First-principles data

Pt1 Sn4 [Ccce, #68] (biaxial ε_∥ = +0.75%, (001) plane) was studied in AM05, where its average volume per atom equals 23.6 Å³/atom. Experimentally, unstrained Pt1 Sn4 (Ccce) has a volume of 23.39 Å³/atom (diffraction).

B2 MgLa [Pm-3m, #221] (biaxial ε_∥ = -3%, (001) plane) was studied in PBE, where its average volume per atom equals 30.4 Å³/atom. Experiment gives unstrained MgLa (Pm-3m) a volume of 31.17 Å³/atom (diffraction).

Within GFN1-xTB (tight binding), ordered Si₀.₅Ge₀.₅ [P3m1, #156] (biaxial ε_∥ = +1.5%, (0001) plane) (remark: without LO-TO splitting) is found to have a highest Γ-point phonon frequency of 381 cm⁻¹. Experimentally, Si0.5Ge0.5 (diamond-type random alloy, Fd-3m) has a highest zone-centre phonon of 490 cm⁻¹ (film, 300 K, Raman scattering).

Al1 Cu4 In3 O8 [P2/m, #10] (at a pressure of 2 GPa) was studied in PBEsol (remark: doubtful), where its direction-averaged hole mass m_h (harmonic mean) equals 3.059 m₀.

ordered Zr₀.₅Ti₀.₅O₂ [Cmmm, #65] (+3% [001] uniaxial strain, lateral dimensions fixed) was studied in PBEsol, where its total energy per atom referenced to zero strain equals 13.59 meV per atom and its axial stress under uniaxial loading (tensile positive) equals 12.68 GPa.

RbOH [Cmcm] (-1% biaxial strain in the (001) plane) was studied in PBE (remark: without LO-TO splitting), where its highest Γ-point phonon frequency equals 3706 cm⁻¹.

Within PBEsol, BaSn2PAs [P4mm] (at 1.5 GPa) is found to have a theoretical bandgap of 0.00 eV.

Ag1 Al2 Co1 [P4/mmm, #123] (-3% (001) biaxial strain, out-of-plane dimension fixed) was studied in PBE, where its net magnetization equals 0.10 Bohr magnetons per atom.

O10 Si1 Zr4 [R-3m, #166] was studied in PBE, where its theoretical direct band gap equals 2.603 eV.

Within optB88-vdW, Pd2Se3S [P21] (+1.5% biaxial strain in the (001) plane) is found to have a near-Fermi-level density of states (DOS, window half-width ≈ 0.4 eV) of 0.360 states/eV per atom.

Within MACE-MPA-0 (machine-learned potential), Li1 Nb2 Rb1 S6 [R32, #155] is found to have a formation energy from the elements of -0.84 eV/atom.

Within PBE, YGaN2 [P-4m2] (on the lattice of ScGaN2) is found to have an avg. NN distance r_NN of 2.002 Å and a ⟨d_NN⟩ (Y site, 4-fold coordination) of 2.158 Å.

B2NP [R3m] (Pm order with 50% unlike pairs) was studied in GFN1-xTB (tight binding), where its average volume per atom equals 9.0 Å³/atom.

Within RPBE, PbGeSiN4 [I212121] is found to have an effective mass of electrons of 0.16 m₀.

Al1 Ga1 O3 [R32, #155] was studied in PBEsol (remark: doubtful: it includes the strain energy of another functional's geometry), where its formation energy from the elements equals -2.48 eV/atom.

Within revPBE, a nanosheet of Br2 Fe1 is found to have a net magnetization of 1.33 Bohr magnetons per atom.

Within PET-OMAD-S+D3(BJ) (machine-learned potential), ordered GaSe₀.₇₅S₀.₂₅ [P3m1, #156] is found to have an average volume per atom of 22.2 Å³/atom.

Within PBE+D3(BJ), LiBeBi [P4/nmm] is found to have an effective mass of electrons of 0.33 m₀.

Within PBEsol, Al3 As2 Ga1 P2 [Pmm2, #25] is found to have an average volume per atom of 21.7 Å³/atom.

Within rigid-ion Morse (force field), tetragonal rutile SnO₂ is found to have an average volume per atom of 12.0 Å³/atom. When it is measured, the volume is 11.91 Å³/atom (diffraction).

Cd1 Mn1 S2 [R3m, #160] was studied in r2SCAN (remark: not the ground state), where its net magnetization equals 1.25 Bohr magnetons per atom.

Within PBEsol, K1 Li1 Nb1 O6 Ta1 [R3, #146] is found to have a formation energy from the elements of -2.64 eV/atom.

Within PET-OMAD-S+D3(BJ) (machine-learned potential), Al1 B2 Sb3 [C222₁, #20] is found to have a Θ_D (elastic) of 356.5 K.

Au1 Cu2 In1 [F-43m, #216] was studied in PBEsol, where its formation energy from the elements equals -0.02 eV/atom.

Gd2 O4 Sr1 [Pnma, #62] was studied in PBE+U, where its average volume per atom equals 15.6 Å³/atom. Experiment gives Gd2 O4 Sr1 (Pnma) a volume of 15.12 Å³/atom (diffraction).

Within HSE06, Cu2 K1 Nb1 Se4 [Ama2, #40] (at a pressure of 4 GPa) is found to have a theoretical bandgap of 2.12 eV.

MnGeS2 [C2/m] (-1.5% biaxial strain in the (001) plane, other dimensions held) was studied in HSE06, where its theoretical bandgap equals 1.27 eV.

Cd3 S2 Se1 [P3m1, #156] (biaxial ε_∥ = -3%, (0001) plane) was studied in PBE0@PBE, where its theoretical direct band gap equals 2.142 eV.

WC-type VC was studied in WC (remark: doubtful: it includes the strain energy of another functional's geometry), where its ΔE relative to the B1 phase equals 371.8 meV per atom.

Within PBE, Pd1 Ru4 Si1 [P-6m2, #187] is found to have a unit-cell parameter a of 4.300 Å, a lattice parameter c of 5.281 Å, a volumetric mass density of 10.58 g/cc and an avg. NN distance r_NN of 2.527 Å.

Within LDA, ordered InSb₀.₂₅As₀.₇₅ [P-43m, #215] is found to have a Vickers hardness H_V from an empirical formula of 3.810 GPa, a speed of sound (longitudinal, polycrystalline) of 3.932 km s⁻¹, a transverse acoustic velocity v_T in polycrystalline form of 2.087 km s⁻¹ and a Θ_D (elastic) of 226.3 K.

In4 N1 P2 Sb1 [R3m, #160] (biaxial ε_∥ = +1%, (0001) plane) was studied in WC, where its near-Fermi-level density of states (DOS, window half-width ≈ 0.2 eV) equals 0.125 states/eV per atom, its total energy per atom referenced to zero strain equals 1.792 meV per atom and its direction-averaged in-plane stress σ_ip (positive for tension) equals 1.089 GPa.